At the MS2 level, SrCd₂P₂ (P3̄m1, no. 164) shows a calculated Eg (direct) of 1.104 eV. Experiment gives it a band gap of 1.29 eV (a direct gap, at 298 K, by photoluminescence, on a powder).